* KAgO (space group I4/mmm): r2SCAN+rVV10 magnetization M 0.00 Bohr magnetons per atom
* NaCrSe2 (space group R-3m): DFT-r2SCAN (remark: the magnetic order is undecided) magnetization M 0.75 Bohr magnetons per atom [experiment: saturation moment per atom = 0.75 μB (single crystal, in a saturating field, 2 K, SQUID magnetometry)]
* Mg2NiZn3 (space group P63/mmc): DFT-r2SCAN solar absorptance of a flat surface 28 %, plasmonic quality factor −ε1/ε2 at 250 nm 1.28, R at 250 nm 65 %, T_vis (daylight, 10 nm thick film) 18 %
* SrNiPbSn (space group Cmcm): DFT-r2SCAN magnetization M 0.00 Bohr magnetons per atom
* BaAg2CuTe3 (space group P21/m): DFT-r2SCAN density ρ 6.87 g/cc, crystal binding energy relative to isolated atoms 3.26 eV atom⁻¹, total DOS at the Fermi energy 0.074 per eV per atom
* D022-TiGa3: DFT-r2SCAN Allen-Dynes logarithmic average frequency ωln calculated with the r2SCAN functional 18.8 meV, r2SCAN product λ⟨ω²⟩ of EPC constant and mean square phonon frequency 110 meV²
* AuScSe2 (space group R-3m): DFT-r2SCAN average volume per atom 26.1 Å^3/atom
* KGaTe2 (space group I-42d): r2SCAN+rVV10 magnetization M 0.00 Bohr magnetons per atom
* CsSbO(OH)2 (space group P21/m): DFT-HSE06 calculated energy band gap 4.69 eV
* Ba5Ga5Bi (space group P-6m2): DFT-r2SCAN magnetization M 0.00 Bohr magnetons per atom
* double perovskite calcium magnesium tungstate: DFT-r2SCAN εs 19.2 [experiment: static permittivity = 18.37 (polycrystal, microwave dielectric measurement)]
* As4Se5I2 (space group R-3m): r2SCAN+rVV10 with independent particles and HSE06's gap ion-clamped dielectric constant within the independent-particle approximation (IPA) 19.13, difference in optical absorption threshold between polarizations 0.20 eV, linear absorption coefficient at a wavelength of 589 nm 41.77 per μm
* BP3N6 (space group P63/m): DFT-r2SCAN average volume per atom 10.8 Å^3/atom
* Zr2B (space group P-3m1): DFT-PBEsol average volume per atom 16.4 Å^3/atom
* Ba2HoTaO6 (space group I4/m): DFT-r2SCAN average volume per atom 15.0 Å^3/atom
* CuBO2 (space group I-42d): DFT-r2SCAN electron effective mass m* 0.54 m0
* Ti3Nb2BP3 (space group P63/mcm): a learned potential, at 300 K with vibrations, on a structure that the potential relaxed and DFT didn't finite-temperature volume V at room temperature (MLIP, vibrations included) 13.68 Å^3/atom
* KNa3(SO4)2 (space group P-3): r2SCAN, of the electrons alone, at long wavelengths index of refraction (n) 1.499, birefringence Δn 0.005
* KNi2S3 (space group R-3m): DFT-r2SCAN average volume per atom 23.3 Å^3/atom
* YRhB4 (space group Cmmm): DFT-r2SCAN orientationally averaged coefficient of linear thermal expansion αL at room temperature from fully quasiharmonic r²SCAN calculations 6.8 ppm/°C, proportion of the expansion from positive-γ modes canceled by negative-γ modes at room temperature in r²SCAN 0.0 %
* CuGeSiP3 (space group Cc): r2SCAN+rVV10 E_f -0.20 eV atom⁻¹
* calcium subnitride (space group P-3m1): DFT-r2SCAN lowest plasma energy ħω_p over all polarisations 0.91 eV, solar absorptance of a flat surface 66 %, T_vis (daylight, 200 nm thick film) 6 %
* ZrGeTe4 (space group Cmc21): HSE06+D3 calculated Eg (direct) 0.64 eV, density ρ 6.85 g/cc, decomposition energy ΔEd (compound minus competing phases) -19 meV per atom
* Li2CuBN2 (space group P42/mnm): DFT-HSE06 (remark: without LO-TO splitting) highest optical phonon frequency at Γ 1749 cm-1